| Compound | Space group | Case | experimental value | Functional | Remark | Result |
|---|---|---|---|---|---|---|
| alpha-PbO | P4/nmm, no. 129 | nanosheet, N = 5 layers | - | rev-vdW-DF2 | - | electron affinity 2.8 eV |
| NbVO4 | I41md | (110) surface, 9.4 Å film | - | HSE | - | magnetic moment per atom 0.3 μB per atom |
| Cs2SnI6 | Fm-3m | (111) surface, 13.9 Å film | Cs2SnI6 (Fm-3m): ionisation energy 5.94 eV (powder, 300 K, UPS) | GGA-PBE | - | ionization potential 5.7 eV |
| ScFeO3 | R32, no. 155 | neutral missing scandium atom (V_{Sc}), supercell size: 40 atoms, reference: pure elements | - | r²SCAN | doubtful: it includes the strain energy of another functional's geometry | E_form 10.3 eV |
| Al2B2P3N | P3m1 | - | - | PET-OMat-S (machine-learned potential) | - | formation enthalpy -0.4 eV/atom |
| Rh(001) | - | slab thickness = 11.5 Å | - | MEAM (force field) | - | specific surface energy 2.9 J/m2 |
| Ga2TeSe | R3m, no. 160 | nanosheet, N = 3 layers | GaTe0.5Se0.5 (alloy, monoclinic, C2/m): band gap 1.8 eV (nanostructure, photoluminescence) | HSE06@PBE | - | calculated energy band gap 1.2 eV |
| In3PSb2 | P3m1, no. 156 | substitutional lead on the indium site (Pb_{In}) (next to 4 Sb), 1 out of 12 | - | GGA-PBEsol | - | electronic DOS in a window of about ±0.4 eV centered on the Fermi energy 0.137 states/eV per atom |
| CuZrSi2 | P4/nmm, no. 129 | - | - | PET-MAD-S 1.6 (machine-learned potential) | - | formation enthalpy -0.6 eV/atom |
| GaAl2N3 | Cm | - | - | MACE-MPA-0 (machine-learned potential) | - | cell volume per atom 11 Å^3/atom |
| Na4ZrSnSe6 | P1 | - | - | MACE-MPA-0 (machine-learned potential) | - | cell volume per atom 26 Å^3/atom |
| Mn2CoIrSi2 | Pmc21 | - | - | GGA-PBEsol | - | magnetic moment per atom 1.0 μB per atom |
| MgS2 | R-3m, no. 166 | - | - | PET-OMAD-S (machine-learned potential) | - | cell volume per atom 20 Å^3/atom |
| Pd6SiGe2 | P3, no. 143 | - | - | SCAN | - | electronic DOS in a window of about ±0.4 eV centered on the Fermi energy 0.218 states/eV per atom |
| MoWN2 | P3m1, no. 156 | - | - | r2SCAN+SOC | - | electronic DOS in a window of about ±0.4 eV centered on the Fermi energy 0.626 states/eV per atom |
| ZnPbSSe | P3m1, no. 156 | - | - | MACE-MPA-0+D3(BJ) (machine-learned potential) | - | formation enthalpy -0.5 eV/atom |